Within DFT (PBEsol), tetragonal aluminium niobate in P-4m2 is found to have a volume of 9.8 Å³/atom. Experimentally, NaO4I (I41/a) has a volume of 14.18 Å³/atom (diffraction). scheelite-type NaO4I in I41/a was studied in MACE-MPA-0 (machine-learned potential), where its volume equals 16.0 Å³/atom. orthorhombic Zr2GeSiTe8 in Pmmm was studied in DFT (PBEsol), where its volume equals 30.5 Å³/atom. CsBiF4 in R-3m (at 3 GPa) was studied in DFT (PBEsol), where its volume equals 18.5 Å³/atom. Within DFT (r2SCAN), orthorhombic BaPbTi2O6 in Imm2 (-1% biaxial strain in the (001) plane) is found to have a volume of 12.7 Å³/atom. Within DFT (PBE), monoclinic LiPSe2 in C2/m is found to have a volume of 21.9 Å³/atom. trigonal PbSiGe2 in P3m1 (-1.5% biaxial strain in the (0001) plane) was studied in DFT (PBE), where its volume equals 26.5 Å³/atom. Within DFT (LDA), monoclinic WReTe4 in Cm is found to have a volume of 24.9 Å³/atom. ReRh in P4/mmm (+1% uniaxial strain along [110]) was studied in vdW-DF-C09, where its volume equals 14.0 Å³/atom. In2Ga2Se3Te in P3m1 was studied in PBE+D3(BJ), where its volume equals 28.1 Å³/atom. Within revPBE, TiW in Cmmm (-2% biaxial strain in the (001) plane) is found to have a volume of 16.1 Å³/atom. Within SevenNet-0 (machine-learned potential), tetragonal NaLaHf2O6 in I-42m (-2% biaxial strain in the (110) plane) is found to have a volume of 13.1 Å³/atom. Within PET-OMAD-S (machine-learned potential), GePb3 in P-4m2 (at 2 GPa) is found to have a volume of 34.6 Å³/atom. Within DFT (PBEsol), rhombohedral ordered AlP0.5Sb0.5 in R-3m is found to have a volume of 19.6 Å³/atom. Within GFN1-xTB (tight binding), B2NP in P-6m2 (remark: doubtful: it relaxed to a cell whose proportions differ from the given one's by over 8%) is found to have a volume of 11.7 Å³/atom. Within r2SCAN+rVV10, hexagonal ordered W0.5Mo0.5S2 in P-6m2 is found to have a volume of 18.1 Å³/atom. In the lab, Mg3Sb2 (P-3m1) shows a volume of 26.18 Å³/atom (diffraction). Within DFT (PBEsol), trigonal magnesium antimonide in P-3m1 is found to have a volume of 25.8 Å³/atom. Within PET-OMAD-S (machine-learned potential), HfSi3C4 in P3m1 is found to have a volume of 11.6 Å³/atom. hexagonal Sc2BN3 in P63mc was studied in SevenNet-l3i5 (machine-learned potential), where its volume equals 11.8 Å³/atom. tetragonal HfSnO4 in P-4m2 (at 5 GPa) was studied in MACE-MPA-0 (machine-learned potential), where its volume equals 11.2 Å³/atom. trigonal Cd2SnS3 in P-3m1 was studied in WC, where its volume equals 20.9 Å³/atom. Within AM05, CuAu-I ordered In0.5Ga0.5As is found to have a volume of 26.0 Å³/atom. WMoN2 in P63/mmc (+1.5% biaxial strain in the (0001) plane) was studied in DFT (PBEsol), where its volume equals 10.1 Å³/atom. Within revPBE, tetragonal ordered Hf0.75Zr0.25O2 in P-4m2 is found to have a volume of 11.6 Å³/atom. Within DFT (PBE), AlTaC2 in P4/mmm is found to have a volume of 10.6 Å³/atom. Within DFT (r2SCAN), monoclinic Mg2CdZnTe4 in Pm is found to have a volume of 32.8 Å³/atom. Within PET-OMat-S (machine-learned potential), rhombohedral SiNbCN in R3m is found to have a volume of 9.7 Å³/atom. Within AM05, γ′-NbCo3 is found to have a volume of 11.6 Å³/atom. Within rev-vdW-DF2, trigonal WMoSe2Te2 in P3m1 is found to have a volume of 22.9 Å³/atom. Measurements on ZnTe (F-43m) find a volume of 28.22 Å³/atom (diffraction). Within Stillinger-Weber (force field), hexagonal zinc telluride in P6422 (remark: doubtful: it relaxed to a cell whose proportions differ from the given one's by over 8%) is found to have a volume of 26.8 Å³/atom. Within PET-OMat-S (machine-learned potential), monoclinic VCo2NiSi2 in P21/m is found to have a volume of 11.5 Å³/atom. Within PET-OMat-S (machine-learned potential), tetragonal NiAg2Al3 in P4/mmm (+1.5% biaxial strain in the (001) plane) is found to have a volume of 15.2 Å³/atom.